DFT results

At the DFT (r2SCAN) level, monoclinic Sc4SeS5 [C2/m, #12] shows an E_form of -2.1 eV per atom. At the DFT (r2SCAN) level, monoclinic BeZnGe2N4 [Pc, #7] shows a density of 5.59 g/cm³, an energy relative to competing phases of 23 meV/atom and a cohesion energy of 4.55 eV per atom. According to DFT (r2SCAN), hexagonal Fe6SiB2 [P-62m, #189] has a max. atomic moment of 2.77 μ_B, a net magnetization of 1.72 T, a modulus of the electron spin polarization P(E_F) of 32 % and a FM stabilisation energy against the most favourable competing order of 145 meV per magnetic atom. According to r2SCAN, for the best-conducting or the mean polarisation, hexagonal AlMn3Nb2 [P63/mmc, #194] (wavelength: 633, thickness: 10) (remark: above a zero of ε1 at 0.12 eV that is too damped to count) has a ħω_p of the lowest plasmon (most conductive polarisation or polarisation average) of 19.49 eV. According to the Bethe-Salpeter equation (on r2SCAN's bands, from G0W0's gap), K3BiO3 [P213] (gap: G0W0) has a calculated lowest dipole-allowed excitonic transition energy (using the G_0W_0 gap) of 4.26 eV. At the DFT (r2SCAN) level, an orthorhombic Pd3Hf2P3(301) slab [Pnma, #62] shows a surface energy per unit area of 1.4 J/m². At the Meep, on r2SCAN with the gap of HSE06 level, orthorhombic gadolinium aluminate shows a wire-grid extinction ratio (ER) at λ = 193 nm of 0.4 dB and an optical transmission through the wire-grid polarizer (WGP) at 193 nm of 96 %. According to DFT (r2SCAN), a tetragonal Pd5B3(001) slab [I4/mcm, #140] has a surface energy per unit area of 1.0 J/m². According to DFT (r2SCAN), hexagonal W2Ta [P63/mmc, #194] has a volume per atom of 17 Å³/atom. At the DD-RSH-CAM level, monoclinic Er2Si4CN6 [P21/c, #14] (remark: 4f levels left out) shows a calculated E_g^dir − E_g (DD-RSH-CAM) of 0.02 eV. At the PBE0 level, CaRh2O4 [Pnma] shows an E_form of -1.6 eV per atom. At the hybrid DFT (HSE06) level, spinel In5CuS8 shows a calculated minimum direct band gap of 1.17 eV and a calculated E_g (with SOC) of 1.08 eV. Measurements on In5CuS8 (alloy, Fd-3m) find a smallest direct gap of 1.62 eV (300 K, photoresponse edge of a surface barrier) and a band gap of 1.3 eV (optical absorption). According to Boltzmann equation in r2SCAN+U, orthorhombic VLiSiO4 [Cmcm, #63] has a r2SCAN+U coherence fraction κ_C/(κ_P + κ_C) at 300 K of 2.95 % and a mean fractional phonon linewidth ⟨Γ/ω⟩ at T = 300 K from r²SCAN+U of 2.1 %. At the strained cells' stresses (r2SCAN+rVV10) level, Ba3In2P4 [C2/c] shows an AMSET input longitudinal modulus of 78 GPa. At the the bands' velocities (r2SCAN, with PBEsol's spin-orbit correction) level, AgSbTe [C2/m] shows a plasma frequency ω_p (r²SCAN, with any spin-orbit correction) of 1.81 eV. At the DFT (r2SCAN) level, monoclinic W2As3 [C2/m, #12] shows a G-modulus of 85 GPa and a Young modulus of 214 GPa.